Computed values

Within DFT (PBEsol), Cu₂SnSiP₄ (I4̄, #82) is found to have a calculated band-gap energy of 0.00 eV. Y₄Hf₃ (I4/mmm, #139) was studied in PET-OMat-S (machine-learned potential), where its bulk modulus B0 equals 51 GPa. Within DFT (PBEsol), UPt (Cmcm, #63) ((001) biaxial strain, ε∥ = +3.6%, ε⊥ = 0) (remark: doubtful: a label or description may not fit the structure that was computed) is found to have an average nearest-neighbor distance ⟨dNN⟩ of 2.705 Å, a minimum first-shell distance around U of 2.705 Å and a longest U–neighbour distance in the first coordination sphere of 3.079 Å. Within AM05, RbMgAgTe₂ (I4̄m2, #119) is found to have a calculated direct gap Eg,dir of 1.531 eV. Within B1WC, In₃Ga₄AlP₈ (Pm, #6) is found to have an onset of the high-absorption region (α ≥ 10/μm) of 3.200 eV, a R(589 nm) of 27.69 %, a refractive index n (λ = 589 nm) of 3.221, an extinction coefficient κ (λ = 589 nm) of 0.040, a refractive index n (λ = 193 nm) of 1.996 and an extinction coefficient κ (λ = 193 nm) of 2.968. Sn₃As₄ (P4̄3m, #215) (2 GPa) was studied in MS2, where its CBM effective mass equals 0.26 m_0. Within GW (G0W0@LDA), cubic CsPbCl3 (Pm-3m) (-3% biaxial strain in the (001) plane, other dimensions held) is found to have a calculated direct gap Eg,dir of 2.596 eV. Within DFT (PBEsol), Fe₃Co₄Si (I4₁/amd, #141) is found to have an electronic DOS in a window of about ±0.4 eV centered on the Fermi energy of 0.877 states/eV per atom, a spin polarisation of the electronic states near the Fermi level of -53.30 %, a largest local spin magnetic moment μ_spin of 2.715 Bohr magnetons and an energy per atom referenced to the P4/mmm atomic arrangement of 0.107 meV atom⁻¹. Zr4Si2CN (P-3m1) was studied in MACE-MPA-0 (machine-learned potential), where its isotropic shear modulus μ (Hill approximation) equals 87.21 GPa, its isotropic Young's modulus in the Voigt–Reuss–Hill (VRH) scheme equals 218.8 GPa, its elastic stiffness coefficient c11 equals 252.7 GPa, its elastic stiffness coefficient c12 equals 100.0 GPa, its elastic stiffness coefficient c13 equals 102.2 GPa and its elastic stiffness coefficient c33 equals 224.9 GPa. YGaH4F2 (I4/mmm) was studied in SevenNet-0 (machine-learned potential), where its volume equals 15.4 Å3/atom. sodium hexafluorotantalate (Fm3̄m, #225) ((111) biaxial strain, ε = +2%) was studied in TM, where its calculated direct gap Eg,dir equals 6.537 eV. In experiments on unstrained Si (diamond cubic, Fd-3m), the highest zone-centre phonon is 520 cm⁻¹ (single crystal, micro-Raman). Within DFT (PBEsol), Si (C2/m) (+1.2% biaxial strain in the (010) plane) (remark: without LO-TO splitting) is found to have a maximum zone-center phonon frequency (no LO-TO splitting) of 520 cm⁻¹. Within DFT (PBEsol), CaMnAsH (P4/nmm) is found to have a min. optical phonon freq. at Γ (imag. as negative) of 126.9 cm⁻¹. CaS2C2O6F6 (R-3) (-1.2% biaxial strain in the (0001) plane) was studied in rev-vdW-DF2 (remark: doubtful), where its hole eff. mass (directional harmonic avg.) equals 4.903 m_0. Pd₂CuSn₄ (C2/m, #12) was studied in DFT (r2SCAN), where its volume equals 20.9 Å3/atom. scandium monobismuthide (Pm3̄m, #221) was studied in hybrid DFT (HSE06), where its electronic DOS in a window of about ±0.2 eV centered on the Fermi energy equals 0.698 states/eV per atom. Within r2SCAN-L, NbSnS₄ (Pmmn, #59) (remark: doubtful: it includes the strain energy of another functional's geometry) is found to have a formation enthalpy of -0.61 eV/atom. Mn₂Co₃NiAu₂N (Fmm2, #42) was studied in DFT (PBEsol), where its electronic DOS in a window of about ±0.2 eV centered on the Fermi energy equals 0.703 states/eV per atom, its spin polarisation of the electronic states near the Fermi level equals -24.67 % and its largest local spin magnetic moment μ_spin equals 2.711 Bohr magnetons. Within DFT (r2SCAN), MgHf₂C (R3m, #160) is found to have a calculated band-gap energy of 0.00 eV. Within EAM (force field), TaW₂Pt (Fm3̄m, #225) is found to have a min. optical phonon freq. at Γ (imag. as negative) of 119.9 cm⁻¹. Within r2SCAN+rVV10, iridium triiodide (R3̄, #148) is found to have a volume of 32.8 Å3/atom. Within HSE12, Y₂CoRu₂ (Immm, #71) is found to have a calculated band-gap energy of 0.00 eV. Within DFT (r2SCAN), Nb4ReMo (Cmmm) (at 6 GPa) is found to have a longest Mo–neighbour distance in the first coordination sphere of 2.750 Å and a ΔV/V0 of -2.547 %. HfNbSnS6 (Cm) was studied in r2SCAN+D3(BJ) (remark: doubtful: it includes the strain energy of another functional's geometry), where its formation enthalpy equals -1.20 eV/atom.